tetragonal lead(II) titanate
functional: GGA-PBEsol
E_form: -2.4 eV/atom
measured: formation enthalpy -286.5 kcal/mol (distorted CaTiO3 type, 298 K)

InAlS3 [Cm]
functional: B3LYP
calculated lowest direct band-gap energy E_dir: 3.186 eV

Si3C2 [Imm2], under an applied pressure of 15 GPa
functional: GFN1-xTB (tight binding)
V/N: 12 Å^3/atom

TaSbO5 [I4mm]
functional: SevenNet-0 (machine-learned potential)
remark: without LO-TO splitting
ω_max(Γ): 996 cm⁻¹

YScGa2N4 [Cm]
functional: GGA-PBE
calculated bandgap: 1.3 eV

Sr2HfGeO6 [Fm-3m]
functional: GGA-PBE
electron effective mass: 0.37 m_e

beta-TaNO [P21/c], -1.5% biaxial strain in the (001) plane
functional: GGA-PBE
V/N: 11 Å^3/atom
measured: unstrained TaNO (P21/c): volume 10.76 Å³/atom (diffraction)

rock-salt LaN [Fm-3m]
functional: MACE-MPA-0 (machine-learned potential)
bulk modulus K: 124 GPa
measured: bulk modulus 135.5 GPa (powder, high-pressure XRD)

EuZnGa3 [Pm-3m]
functional: PBE+U
calculated k-mesh bandgap (can be wider than the actual bandgap, values under 0.1 eV given as 0): 0.00 eV

WMoS2Se2 [Cm], +1.5% biaxial strain in the (100) plane
functional: r2SCAN+D3(BJ)
a: 12.78 Å
b-axis length: 3.285 Å
c: 11.37 Å
mass per unit volume: 7.066 g cm⁻³
average distance from each atom to its closest neighbor: 2.451 Å
shortest S–X distance (X in the first shell): 2.400 Å

Zr2SnO3 [P-6m2]
functional: GGA-PBEsol
mass per unit volume: 6.929 g cm⁻³
average distance from each atom to its closest neighbor: 2.312 Å
a: 3.114 Å
c: 9.962 Å
Sn-site bond length averaged over the 14 nearest neighbours: 3.084 Å

Ti3Mo3C2O4 [P-3m1], on the lattice of Ti3Mo3C2N4
functional: r²SCAN
average distance from each atom to its closest neighbor: 2.151 Å
O-site bond length averaged over the 6 nearest neighbours: 2.200 Å

Ti2MoAl5 [Pmm2]
functional: PET-OMAD-S (machine-learned potential)
bulk modulus K: 118 GPa

ordered Sn0.5Si0.5O2 [C2], uniaxial strain ∥ [001]: +3%, transverse dimensions constant
functional: GGA-PBEsol
elastic strain energy: 1.174 meV/atom
axial stress under uniaxial loading (tensile positive): 0.980 GPa

HfZrSi2O8 [I-4m2], -4.5% biaxial strain in the (001) plane
functional: GGA-PBEsol
average in-plane stress (tensile positive): -21.61 GPa

WGa2B2 [Imm2], cell parameters taken from CrGa2B2
functional: GGA-PBE
average distance from each atom to its closest neighbor: 2.015 Å
W-site bond length averaged over the 10 nearest neighbours: 2.474 Å

InAl2GaPAs3 [Pm], +1% biaxial strain in the (001) plane
functional: RPBE
calculated bandgap: 1.2 eV

Co2NiCu [Imm2], shear strain of +2.4% between the [100] and [010] directions
functional: GGA-PBEsol
average distance from each atom to its closest neighbor: 2.438 Å
shortest Co–X distance (X in the first shell): 2.434 Å
longest Co–neighbour distance in the first coordination sphere: 2.517 Å

ordered Sn0.5Ge0.5 [Pmm2]
functional: GGA-PBE
a: 4.384 Å
b-axis length: 4.391 Å
c: 12.44 Å
mass per unit volume: 5.307 g cm⁻³
average distance from each atom to its closest neighbor: 2.659 Å
shortest Sn–X distance (X in the first shell): 2.684 Å

RuCoSi4 [R-3m]
functional: GGA-PBEsol
density of states N(E) averaged over approximately E_F ± 0.2 eV: 0.358 states/eV per atom

LiInSeTe [I2_12_12_1]
functional: AM05
harmonic average of the effective mass of holes over crystal directions: 0.392 m_e

LiScZn2O4 [Pmmm], cell parameters taken from LiScMn2O4
functional: GGA-PBE
density of states N(E) averaged over approximately E_F ± 0.4 eV: 0.073 states/eV per atom

ordered In0.5Ga0.5Se0.5Te0.5 [P4/mbm]
functional: PW91
remark: doubtful: it includes the strain energy of another functional's geometry
total energy with respect to the Fmmm-ordered phase: -6.041 meV/atom

LiAg2Al2 [P4/nmm]
functional: GGA-PBEsol
V/N: 18 Å^3/atom

Sr2PdAu3Ge4 [Ibam], Ibam order with 50% unlike pairs
functional: PET-OMat-S (machine-learned potential)
transverse elastic wave velocity in the polycrystal: 1.578 km/s
Debye temperature (elastic): 189.4 K

zinc-blende gallium mononitride [F-43m]
functional: GW (G0W0@LDA)
calculated bandgap: 2.7 eV
measured: band gap 3.27 eV (sphalerite)

Cd4HgTe5 [R3m], -1.6% biaxial strain in the (0001) plane
functional: GGA-PBEsol
a: 4.525 Å
c: 56.96 Å
mass per unit volume: 6.355 g cm⁻³
average distance from each atom to its closest neighbor: 2.794 Å
shortest Cd–X distance (X in the first shell): 2.792 Å
longest Cd–neighbour distance in the first coordination sphere: 2.807 Å

CuIn2 [P-3m1]
functional: GGA-PBEsol
density of states N(E) averaged over approximately E_F ± 0.2 eV: 0.331 states/eV per atom
average v_F: 11.16 10⁵ m/s

Cr2TeO6 [P4_2/mnm], (001) plane strained biaxially by +0.75%
functional: MACE-MPA-0 (machine-learned potential)
remark: not the ground state
V/N: 11 Å^3/atom
measured: unstrained Cr2TeO6 (P42/mnm): volume 10.35 Å³/atom (diffraction)

zinc-blende GaSb [F-43m]
functional: DFT-LDA
theoretical Vickers hardness (H_v, empirical model): 5.215 GPa
polycrystalline longitudinal sound velocity: 4.218 km/s
transverse elastic wave velocity in the polycrystal: 2.457 km/s
Debye temperature (elastic): 267.9 K
measured: Knoop hardness 450 kgf/mm², or 4.41 GPa (25 g load, orientation-dependent), longitudinal speed of sound 4.3 km/s, transverse speed of sound 2.52 km/s, Debye temperature 266 K (referred to 0 K)

Ga2AlBN4 [Pm]
functional: HSE06@PBE
calculated bandgap: 4.3 eV

CaCu5-type LaCo5, uniaxially strained by -1.5% along [1-100]
functional: GGA-PBEsol
net magnetic moment μ: 1.1 μB/atom
measured: unstrained LaCo5 (P6/mmm): saturation moment per atom 1.22 μB